r²SCAN run on Ga4Al2P3As3 in P3m1, -1% uniaxial strain along [11-20] finished: lattice parameter a = 3.922 Å, c = 19.42 Å, crystal density = 4.203 g/cm^3, ⟨d_NN⟩ = 2.394 Å, minimum first-shell distance around As = 2.414 Å, maximum distance from As to its first-shell neighbors = 2.459 Å
GGA-PBE run on Sr2ZrPbO6 in I4/m finished: formation energy = -2.5 eV per atom
r²SCAN run on Ga2In3AlN6 in Amm2, on the lattice of Sc2In3AlN6 finished: calculated band gap E_g = 0.6 eV
GGA-PBEsol run on ThCu2H2 in P6/mmm finished: V/N = 12 Å³/atom
GGA-PBE run on EuSrO2 in P4/mmm finished: lattice parameter a = 3.627 Å, c = 5.142 Å, crystal density = 6.669 g/cm^3, ⟨d_NN⟩ = 2.564 Å
LDA run on ordered GaP0.5As0.5 in P3m1, +0.8% uniaxial strain along [0001] finished: lattice parameter a = 3.871 Å, c = 19.35 Å, crystal density = 4.866 g/cm^3, ⟨d_NN⟩ = 2.377 Å, minimum first-shell distance around Ga = 2.355 Å, maximum distance from Ga to its first-shell neighbors = 2.447 Å
HSE run on Ba2ScTaO6 in P4/mmm finished: calculated lowest direct bandgap = 2.616 eV [measured: Ba2ScTaO6 (Fm-3m): band gap 4.66 eV (powder, diffuse reflectance)]
GGA-PBEsol run on LaScSi2O7 in C2, at 12 GPa finished: V/N = 12 Å³/atom
GGA-PBE run on W4MnSi in P4/mcc finished: formation energy = 0.0 eV per atom
MACE-MPA-0 (machine-learned potential) run on SnZnO2 in R-3m finished: V/N = 13 Å³/atom
PET-OMat-S (machine-learned potential) run on InGaS3 in C2/m, +1% biaxial strain in the (100) plane finished: V/N = 23 Å³/atom
GGA-PBE run on Sn3GeO8 in Pmmm, +2.25% shear strain between [001] and [010] finished: calculated lowest direct bandgap = 0.469 eV
GGA-PBE run on CoNiCu in Imm2 finished: density of electronic states g(E) within roughly 0.2 eV on either side of the Fermi level = 1.149 states/eV per atom, mean Fermi speed = 2.381 10⁵ m/s, spin polarization near E_F = -73.21 %, largest atomic spin magnetic moment = 1.689 Bohr magnetons
GGA-PBE run on YIn5N6 in C2/m (remark: doubtful: the gap is so narrow that the bands may be crossed or inverted) finished: calculated lowest direct bandgap = 0.139 eV
r2SCAN0 run on GaInPSb in Pmm2, -2% biaxial strain in the (001) plane finished: calculated lowest direct bandgap = 1.050 eV
WC run on monoclinic cesium dihydrogen phosphate in P2_1/m finished: calculated band gap E_g = 5.4 eV
GGA-PBEsol run on WS3 in P6/mmm (remark: doubtful: it includes the strain energy of another functional's geometry) finished: formation energy = -0.1 eV per atom
GGA-PBE run on GeS, sheet, +0.5% biaxial strain in its plane (remark: doubtful: it relaxed to a cell whose proportions differ from the given one's by over 8%) finished: valence band maximum below the vacuum level = 5.1 eV
r²SCAN run on YInN2 in P3m1 finished: average electron effective mass = 0.14 m_0
SevenNet-0 (machine-learned potential) run on W2Mo5N7 in P-6m2, -0.75% biaxial strain in the (0001) plane finished: energy difference ΔE with respect to the unstrained lattice = 2.149 meV per atom, average of the two in-plane principal stresses (tension taken as positive) = -4.607 GPa
r2SCAN+rVV10 run on TaNbC2 in Pmmn, on the lattice of TaNbN2 finished: density of electronic states g(E) within roughly 0.2 eV on either side of the Fermi level = 0.299 states/eV per atom
GGA-PBE run on ordered Si0.5Ge0.5 in Pm, -1% biaxial strain in the (001) plane finished: calculated lowest direct bandgap = 0.360 eV
PET-OMat-S (machine-learned potential) run on ordered W0.5Mo0.5 in Cmmm, -1% biaxial strain in the (100) plane finished: energy difference ΔE with respect to the unstrained lattice = 5.292 meV per atom, average of the two in-plane principal stresses (tension taken as positive) = -5.358 GPa
GGA-PBEsol run on AlF3 in Pm-3m, +3% uniaxial strain along [001], other dimensions held finished: ⟨d_NN⟩ = 1.818 Å, minimum first-shell distance around F = 1.804 Å, maximum distance from F to its first-shell neighbors = 1.858 Å
r²SCAN run on SrLuCuS3 in Cmcm, +3% biaxial strain in the (001) plane, other dimensions held finished: ⟨d_NN⟩ = 2.522 Å, minimum first-shell distance around Sr = 3.062 Å, maximum distance from Sr to its first-shell neighbors = 3.169 Å
PBE+D3(BJ) run on Ti4ZrSe10 in P-3m1 finished: V/N = 21 Å³/atom
r²SCAN run on GaAl5P3As3 in P3m1 finished: V/N = 22 Å³/atom
PBEsol+D3(BJ) run on Ga4TeSe2S in P3m1, P3m1 order with 12% unlike pairs finished: V/N = 24 Å³/atom
r²SCAN run on skutterudite cobalt triarsenide, +1.5% shear strain between [001] and [110] finished: energy difference ΔE with respect to the unstrained lattice = 1.078 meV per atom, stress in shear = 1.335 GPa
WC run on BaPbSn2O6 in P4/mmm finished: average electron effective mass = 0.18 m_0
GGA-PBE run on CoMnAs2 in Pmn2_1, at 16 GPa finished: lattice parameter a = 3.286 Å, unit-cell edge length b = 5.282 Å, c = 5.810 Å, crystal density = 8.687 g/cm^3, ⟨d_NN⟩ = 2.292 Å, minimum first-shell distance around Co = 2.297 Å
r²SCAN run on ordered In0.5Sc0.5N in P3m1, P3m1 order with 12% unlike pairs finished: V/N = 15 Å³/atom